Within HSE, orthorhombic antiperovskite Ca3SiO (#62) is found to have a calculated minimum vertical band gap of 0.656 eV. As measured, Ca3SiO (Pnma) has a band gap of 0.87 eV (powder, diffuse reflectance).

LaOs2Ga2C (#123) was studied in PET-OMAD-S (machine-learned potential) (remark: without LO-TO splitting), where its top zone-centre optical mode equals 514 cm⁻¹.

RbFeZn3F9 (#188) was studied in PBE+U, where its heat of formation equals -2.6 eV/atom.

CoAlSn (#107) was studied in MN15-L, where its calculated band gap equals 0.0 eV.

LaTaN2O (#99) was studied in HSE12, where its calculated minimum vertical band gap equals 2.169 eV. In the lab, LaTaN2O (alloy, Imma) shows a band gap of 2.0 eV (optical measurement).

Within LDA+SOC, CrCl3 (chromium(III) chloride) (#221) is found to have a net magnetization of 0.8 Bohr magnetons per atom. Experiment gives CrCl3 (rhombohedral low-temperature phase, R-3) a saturation moment per atom of 0.75 μB (in a saturating field, 2 K, magnetization).

Within r²SCAN, YZnSbO (#129) is found to have a heat of formation of -1.9 eV/atom.

Within TM, In5GaNAs5 (Cm) is found to have a N(E) within ~0.4 eV of EF of 0.120 states/eV per atom.

Within SCAN+rVV10, ScTe (P63/mmc) is found to have a volume per atom of 25 Å^3/atom. In experiments on it, the volume is 24.71 Å³/atom (293 K, diffraction).

Ba2Zn2GeSn (P-6m2) was studied in SevenNet-l3i5 (machine-learned potential), where its heat of formation equals -0.5 eV/atom.

K3BAs2 (#15) was studied in HSE, where its volume per atom equals 32 Å^3/atom.

PdRuF6 (#149) was studied in MACE-MPA-0 (machine-learned potential), where its softest optical mode frequency at q = 0 (negative if unstable) equals 101.5 cm⁻¹.